First-principles data

With DFT-PBEsol, we obtain for a neutral missing Ga atom (v$_\text{Ga}$) in corundum-type gallium oxide (calculated in a cell of 40 atoms) a total spin moment per cell of 3 μ_B and a largest local spin magnetic moment μ$_{spin}$ of 0.385 μ_B.
With EAM (force field), we obtain for Zr in Fm-3m a mean atomic volume of 23.5 Å³ per atom. As measured, Zr (Im-3m) has a volume of 23.72 Å³/atom (diffraction).
Calculations on a neutral missing O atom (v$_\text{O}$) (site 5 of 6) in zinc indium gallium oxide (Zn$_3$InGaO$_6$) in #160 (calculated in a cell of 33 atoms) with HSE06@PBE yield a calculated widest gap in the density of states around E$_F$ of 1.319 eV and a calculated E$_{LUMO}$ − E$_{HOMO}$ of 1.319 eV. Experiment gives Zn3InGaO6 (amorphous) an optical gap of 2.95 eV (298 K, nominal target composition, film Zn content differs, Tauc plot).
With r²SCAN+SOC, we obtain for the (001) surface plane of Zintl phase sodium thallide (13.4 Å thick film) (remark: doubtful: it includes the strain energy of another functional's geometry) an E$_{surf}$ of 0.45 J m⁻².
Calculations on the (001) surface plane of TiGeSi in #15 (6.5 Å thick film) with DFT (LDA) yield an electronic density of states near the Fermi level (within about 0.2 eV) of 0.955 states/eV per atom.
Calculations on a neutral missing Se atom (v$_\text{Se}$) (4-fold site) in a sheet of Bi$_2$OSe$_2$ (calculated in a cell of 20 atoms) with HSE06@PBE yield a calculated widest gap in the density of states around E$_F$ of 0.918 eV and a calculated E$_{LUMO}$ − E$_{HOMO}$ of 0.918 eV.
With PBE+D3(BJ), we obtain for Mg$_6$SSe$_2$Te$_3$ in #8 a harmonic mean of the directional hole effective masses of 0.598 m_e.
With DFT-PBEsol, we obtain for scandium indium aluminum oxide (ScInAl$_2$O$_6$) in #8 a mean atomic volume of 11.5 Å³ per atom.
Calculations on the Ru-Co-Al compound RuCo$_3$Al$_4$ in #123 with DFT-PBE yield an electronic density of states near the Fermi level (within about 0.2 eV) of 0.378 states/eV per atom.
With DFT-PBE, we obtain for the (001) surface plane of Mo-Al compound MoAl$_{12}$ in #204 (3.8 Å thick film) an electronic density of states near the Fermi level (within about 0.2 eV) of 0.599 states/eV per atom.
Calculations on the (11$\bar{2}$0) surface plane of In$_3$Ga$_2$P$_3$As$_2$ in #160 (4.1 Å thick film) with PBE+D3 yield a calculated bandgap of 1.73 eV.
With DFT-PBE, we obtain for the (110) surface of LiAg2Ge in Fm-3m (4.5 Å film) a mean nearest-neighbour (NN) spacing of 2.690 Å, an extent of the slab's atomic coordinates along the surface normal of 2.666 Å and a shortest interatomic distance of 2.653 Å.
Calculations on the Fe-Co compound FeCo in #221 with DFT-r2SCAN yield a net magnetic moment μ of 2.38 μ_B/atom. In the lab, it shows a saturation moment per atom of 2.42 μB (ordered alloy).
With DFT-PBEsol, we obtain for the (100) surface of Hg3In in Pmmn (5.7 Å film) (remark: doubtful) an electronic density of states near the Fermi level (within about 0.2 eV) of 0.326 states/eV per atom.
With DFT-PBEsol, we obtain for ruthenium cobalt nickel silicide (RuCo$_2$NiSi$_8$) in #47 a length of lattice vector a of 3.777 Å, a b-axis lattice constant of 5.539 Å, a lattice constant c of 7.543 Å, a D$_{calc}$ of 5.286 g cm⁻³, a mean nearest-neighbour (NN) spacing of 2.314 Å and an average distance between Co and its 8 nearest neighbours of 2.304 Å.
With PET-OMat-S (machine-learned potential), we obtain for the (0001) surface plane of Fe-Ru compound FeRu$_3$ in #194 (6.2 Å thick film) an E$_{surf}$ of 2.39 J m⁻².